## In4Ga2P3As3 [Cm], -2% uniaxial strain along [001]
r²SCAN results
strain energy: 2.082 meV/atom
tension-positive uniaxial stress: -1.283 GPa

## MgPtAs2 (magnesium platinum arsenide) [R3m]
PBE results
volume: 24.6 Å³ per atom

## SnWS4 (tin tungsten sulfide) [P3m1]
SCAN results
average DOS within approximately ±0.2 eV of the Fermi level: 0.215 states/eV per atom

## WGeSiO6 [P2]
PBE results
shortest Si nearest-neighbour distance: 1.637 Å
distance from silicon to the furthest atom in its first coordination sphere: 1.642 Å

## ordered GeZr0.5Ti0.5O3 [I4mm]
PBEsol results
harmonic mean of the directional hole effective masses: 0.636 m₀

## KPbCO3F [P-6m2]
GW (G0W0@PBE) results
computed min. direct gap: 5.516 eV

## AlBNAs [P3m1]
rev-vdW-DF2 results
volume: 14.8 Å³ per atom

## ZrSe2 (zirconium selenide) [Fm-3m]
GFN1-xTB (tight binding) results
average DOS within approximately ±0.2 eV of the Fermi level: 2.823 states/eV per atom
average vF: 0.667 10⁵ m/s
total energy with respect to the P21/c structure: 107.2 meV/atom

## ordered In0.5Ga0.5Se [P4/mmm]
SCAN results
average DOS within approximately ±0.2 eV of the Fermi level: 0.372 states/eV per atom

## CdMnS2 (cadmium manganese sulfide) [C2/m]
PBE results
magnetic moment: 0.00 μB per atom

## Pt
LDA results
average DOS within approximately ±0.2 eV of the Fermi level: 1.733 states/eV per atom
average vF: 4.460 10⁵ m/s
arithmetic mean of the Voigt and Reuss shear moduli: 65.28 GPa
Hill Young's modulus EH: 183.1 GPa
elastic stiffness coefficient c11: 364.8 GPa
elastic stiffness coefficient c12: 284.8 GPa
experimental value: shear modulus 60.9 GPa (fcc), Young's modulus 173 GPa (fcc, 293 K), C11 346.7 GPa (single crystal, 300 K), C12 251 GPa (cubic, single crystal, 298 K)

## Ta3SnSe6 (tantalum tin selenide) [P63/mcm]
MACE-MPA-0 (machine-learned potential) results
volume: 24.2 Å³ per atom

## TiS2 [P-3m1]
PBE+D3(BJ) results
average DOS within approximately ±0.2 eV of the Fermi level: 0.179 states/eV per atom
average vF: 3.346 10⁵ m/s

## Ru-Ir-Co compound RuIrCo [Imm2], -1.6% uniaxial strain along [001]
PET-OMat-S (machine-learned potential) results
strain energy: 4.614 meV/atom
tension-positive uniaxial stress: -7.420 GPa

## CaLa2Cu2O6 (calcium lanthanum copper oxide) [I4/mmm]
PBEsol results
E_form: -2.38 eV atom⁻¹

## Pd4Au3Ag [C2/m]
MACE-MPA-0 (machine-learned potential) results
remark: without LO-TO splitting
maximum zone-center phonon frequency (no LO-TO splitting): 173 cm⁻¹

## δ-MoN [P63mc]
PET-OMAD-S (machine-learned potential) results
volume: 9.8 Å³ per atom
experimental value: volume 10.01 Å³/atom (diffraction)

## WMo [Cmmm]
LDA results
frequency of the lowest Γ-point optical mode (negative values denote imaginary frequencies): 144.1 cm⁻¹

## ZnPbO2 (zinc lead oxide) [P4mm], -3% uniaxial strain along [100]
rev-vdW-DF2 results
computed min. direct gap: 2.022 eV

## Ti-Nb-Al compound TiNbAl4 [Amm2]
PET-OMAD-S (machine-learned potential) results
remark: without LO-TO splitting
maximum zone-center phonon frequency (no LO-TO splitting): 346 cm⁻¹

## SrHfCl2 (strontium hafnium chloride) [P-3m1]
PBEsol results
computed E_gap: 0.00 eV

## Ba2TiTaO6 (barium titanium tantalum oxide) [P4/mmm]
TPSS results
average DOS within approximately ±0.2 eV of the Fermi level: 0.224 states/eV per atom

## Zn3SSe2 [P3m1], +1% uniaxial strain along [1-100]
GLLB-SC results
computed E_gap: 2.48 eV

## In3P2Sb [C222]
PET-MAD-S 1.6 (machine-learned potential) results
volume: 28.5 Å³ per atom

## Mg-Al compound MgAl2 [I4/mmm], at 4 GPa
r²SCAN results
average DOS within approximately ±0.2 eV of the Fermi level: 0.353 states/eV per atom
average vF: 11.34 10⁵ m/s

## HfNiGeSi [Pm], +1.2% biaxial strain in the (001) plane
PET-OMat-S (machine-learned potential) results
volume: 15.9 Å³ per atom

## HfSe2 (hafnium selenide), two-dimensional structure, +1% biaxial strain in its plane
PBE results
valence band maximum below the vacuum level: 5.65 eV

## orthorhombic PtSi [Pnma], +1% uniaxial strain along [100]
PBEsol results
distance from platinum to the furthest atom in its first coordination sphere: 2.902 Å
mean ε_trans: -0.308 %

## MgSiN2 [R3m], +1.5% biaxial strain in the (0001) plane
PBE results
frequency of the lowest Γ-point optical mode (negative values denote imaginary frequencies): 208.8 cm⁻¹

## ordered InP0.625As0.25Sb0.125 [R3m]
PET-OMat-S (machine-learned potential) results
elastic stiffness coefficient c44: 21.28 GPa
Hill-averaged Poisson ratio: 0.287
theoretical Vickers hardness (Hv, empirical model): 3.816 GPa
aggregate compressional wave velocity VP: 4.150 km s⁻¹
transverse elastic wave velocity in the polycrystal: 2.267 km s⁻¹
Debye temperature (elastic): 246.8 K

## alpha-Cr
PBEsol results
average DOS within approximately ±0.2 eV of the Fermi level: 0.695 states/eV per atom
average vF: 5.324 10⁵ m/s
arithmetic mean of the Voigt and Reuss shear moduli: 143.8 GPa
Hill Young's modulus EH: 369.2 GPa
elastic stiffness coefficient c11: 549.6 GPa
elastic stiffness coefficient c12: 151.1 GPa
experimental value: shear modulus 121 GPa (treated as isotropic solid), Young's modulus 290 GPa (bcc, 293 K), C11 350 GPa (single crystal, 300 K), C12 67.8 GPa (bcc, single crystal, 298 K)

## Y-Fe-Cu compound YFeCu [Imma], -2% biaxial strain in the (001) plane
PBE results
average DOS within approximately ±0.2 eV of the Fermi level: 1.025 states/eV per atom
DOS spin polarization near EF: -51.06 %
highest spin magnetic moment among all atomic sites: 1.667 Bohr magnetons
strain energy: 4.849 meV/atom
mean in-plane stress (negative in compression): -2.658 GPa